MgNaP (space group P4/nmm) was studied in DFT-PBEsol (remark: without LO-TO splitting), where its highest-frequency Γ mode without LO–TO splitting equals 359 cm⁻¹.

BaCdMgTe3 (space group Cmcm) was studied in DFT-PBEsol (remark: without LO-TO splitting), where its highest-frequency Γ mode without LO–TO splitting equals 272 cm⁻¹.

HfBaP2 (space group R-3m) was studied in DFT-r2SCAN (remark: without LO-TO splitting), where its highest-frequency Γ mode without LO–TO splitting equals 321 cm⁻¹.

Within DFT-HSE06, Ge2Si3C3 (space group P3m1) (strained +4.5% in shear between [11-20] and [1-100]) (remark: without LO-TO splitting) is found to have a highest-frequency Γ mode without LO–TO splitting of 832 cm⁻¹.

Cu7Si (space group Fm-3m) (-1% uniaxial strain along [110]) was studied in DFT-HSE06 (remark: without LO-TO splitting), where its highest-frequency Γ mode without LO–TO splitting equals 276 cm⁻¹.

Within DFT-PBEsol, ZrGe (space group Cmcm) (+3% biaxial strain in the (001) plane) (remark: without LO-TO splitting) is found to have a highest-frequency Γ mode without LO–TO splitting of 245 cm⁻¹.

Within DFT-r2SCAN, InAlS2 (space group C2/c) (remark: without LO-TO splitting) is found to have a highest-frequency Γ mode without LO–TO splitting of 507 cm⁻¹.

YBiSbInO6 (space group R3) (at p = 2 GPa) was studied in r2SCAN+D3(BJ) (remark: without LO-TO splitting), where its highest-frequency Γ mode without LO–TO splitting equals 665 cm⁻¹.

Within DFT-HSE06, AgPd3 (space group Pm-3m) (-2.25% (001) biaxial strain) (remark: without LO-TO splitting) is found to have a highest-frequency Γ mode without LO–TO splitting of 219 cm⁻¹.

MnTe2 (space group P63/mmc) was studied in DFT (LDA) (remark: not the ground state; without LO-TO splitting), where its highest-frequency Γ mode without LO–TO splitting equals 231 cm⁻¹. Measurements on MnTe2 (Pa-3) find a highest zone-centre phonon of 183 cm⁻¹ (single crystal, polarised Raman scattering).

Within DFT-PBEsol, ordered Mg0.5Zn0.5O (space group I41/amd) (fixed MgNiO2 cell) (remark: without LO-TO splitting) is found to have a highest-frequency Γ mode without LO–TO splitting of 529 cm⁻¹.

In3Ir2 (space group P-3m1) was studied in BEEF-vdW (remark: without LO-TO splitting), where its highest-frequency Γ mode without LO–TO splitting equals 181 cm⁻¹.

Cd5OS4 (space group I-4m2) was studied in PET-OMAD-S (machine-learned potential) (remark: without LO-TO splitting), where its highest-frequency Γ mode without LO–TO splitting equals 357 cm⁻¹.

InKCs2Cl6 (space group R-3) was studied in DFT-r2SCAN (remark: without LO-TO splitting), where its highest-frequency Γ mode without LO–TO splitting equals 287 cm⁻¹.

ZnHg2CdS4 (space group I-42m) was studied in DFT-r2SCAN (remark: without LO-TO splitting), where its highest-frequency Γ mode without LO–TO splitting equals 296 cm⁻¹.

Zn2HgCd3Te6 (space group P3m1) (at p = 0.5 GPa) was studied in PET-OMat-S (machine-learned potential) (remark: without LO-TO splitting), where its highest-frequency Γ mode without LO–TO splitting equals 178 cm⁻¹.

Within DFT-HSE06, SnCeO4 (space group P4/mmm) (remark: without LO-TO splitting) is found to have a highest-frequency Γ mode without LO–TO splitting of 644 cm⁻¹.

Within DFT-r2SCAN, LaSbS2F2 (space group Pmn21) (+2.25% (001) biaxial strain) (remark: without LO-TO splitting) is found to have a highest-frequency Γ mode without LO–TO splitting of 386 cm⁻¹.

Within DFT-HSE06, SrAg2PbS4 (space group I-42m) (remark: without LO-TO splitting) is found to have a highest-frequency Γ mode without LO–TO splitting of 307 cm⁻¹.

Pt2CdZnMg2O8 (space group Imm2) (+0.5% axial strain in the [010] direction) was studied in DFT-PBEsol (remark: without LO-TO splitting), where its highest-frequency Γ mode without LO–TO splitting equals 666 cm⁻¹.

Within DFT-PBEsol, BaS2 (space group Immm) (remark: without LO-TO splitting) is found to have a highest-frequency Γ mode without LO–TO splitting of 470 cm⁻¹. Experiment gives BaS2 (C2/c) a highest zone-centre phonon of 474 cm⁻¹ (nanostructure, Raman).

In4Au2Cu (space group R-3m) was studied in DFT-PBEsol (remark: without LO-TO splitting), where its highest-frequency Γ mode without LO–TO splitting equals 218 cm⁻¹.

InY3N (space group Pm-3m) was studied in PET-OMat-S (machine-learned potential) (remark: without LO-TO splitting), where its highest-frequency Γ mode without LO–TO splitting equals 401 cm⁻¹.

Within vdW-DF-cx, ordered Mg0.75Hg0.25S (space group P-43m) (remark: without LO-TO splitting) is found to have a highest-frequency Γ mode without LO–TO splitting of 353 cm⁻¹.